Calculated properties

Task: estimate the PET-MAD-S 1.6 (machine-learned potential) result for hexagonal SnC (tin carbide) in P6_3mc.
Answer: volume 16.1 Å³ per atom

Task: estimate the DFT-LDA result for trigonal PbTaCSn in P3m1.
Answer: volume 20.4 Å³ per atom

Task: estimate the DFT (PBE) result for tetragonal DyY2O4Cl in P4/mmm.
Answer: volume 17.3 Å³ per atom

Task: estimate the DFT-LDA result for trigonal CoAg in P3m1 (treated as non-magnetic).
Answer: volume 13.1 Å³ per atom

Measurements on YAs (Fm-3m) at ambient pressure find a volume of 24.21 Å³/atom (diffraction).
Q: What does DFT (PBEsol) give for B1 yttrium arsenide (pressure: 3 GPa)?
A: The volume is 23.0 Å³ per atom.

Q: What does DFT (PBE) give for orthorhombic ordered InCl0.5Br0.5 in Amm2?
A: The volume is 32.9 Å³ per atom.

When SnO2 (P42/mnm) is measured, the volume is 11.97 Å³/atom (diffraction).
Q: What does PET-MAD-S 1.6 (machine-learned potential) give for rutile SnO2 in P42/mnm?
A: The volume is 12.1 Å³ per atom.

Task: estimate the PBEsol+D3(BJ) result for trigonal Hg2BiBr in P3m1.
Answer: volume 30.2 Å³ per atom